The (110) surface of TaNbRu2 (space group P4/mmm) (6.4 Å film) was studied in PET-MAD-S 1.6 (machine-learned potential), where its specific surface energy equals 2.68 J/m^2.
In experiments on InSb (F-43m), the ionisation energy is 4.77 eV (photothreshold). The (101̄0) surface of wurtzite indium antimonide (t_film = 8.0 Å) was studied in WC, where its ionization potential (IP) equals 4.51 eV.
Pb substituting for Ni in 1T-NiTe2 (space group P-3m1) (1 in 9) was studied in LAK (remark: doubtful: it includes the strain energy of another functional's geometry), where its substitution energy E_sub equals 1.60 eV.
In experiments on Bi2Te2Se (R-3m), the formation enthalpy is -0.211 eV per atom (at 298 K, by electromotive force measurements). Within r2SCAN+D3(BJ), tetradymite-type Bi2Te2Se (space group R-3m) is found to have an E_form of -0.34 eV per atom.
Ga₄TeSe₂S (space group P3m1) was studied in PBE+D3(BJ), where its lattice constant a equals 3.815 Å and its c equals 15.97 Å.
Within PBE+D3(BJ), Ce₂TeI₂ (space group R3̄m) is found to have a lattice constant a of 4.354 Å, a c of 32.53 Å, a density ρ of 6.171 g cm⁻³, an average distance from each atom to its closest neighbor of 3.142 Å and an average spacing between adjacent layers of 10.85 Å.
Within PBEsol, the (112̄0) surface of PtAuIn₄ (space group R3̄m) (t_film = 9.3 Å) is found to have a workfunction of 4.38 eV.
Within r2SCAN, the (112̄0) surface of YAlInN₃ (space group P3m1) (t_film = 4.8 Å) is found to have an ionization potential (IP) of 3.81 eV.
The (112̄0) surface of ordered ZnS₀.₅Se₀.₅ (space group R3m) (t_film = 3.9 Å) was studied in PBEsol, where its E_vac − E_CBM equals 3.30 eV.
half-Heusler YNiSb was studied in HSE06 (remark: doubtful: the run may have ended in a false, metastable or unconverged electronic or spin state), where its calculated band-gap energy equals 0.43 eV.
A two-dimensional (2D) nanosheet of NbSnSeS₃ (space group Pm) (layer count 2) was studied in PBE+D3(BJ), where its DOS(EF) equals 0.475 states/eV per atom.
Neutral V_Al (6-fold site) in CuAl₅S₈ (space group F4̄3m) (supercell size: 28 atoms) was studied in PBE+D3 (remark: doubtful), where its M_tot per cell equals 0.012 Bohr magnetons and its largest single-site spin moment (m_max) equals 0.003 Bohr magnetons.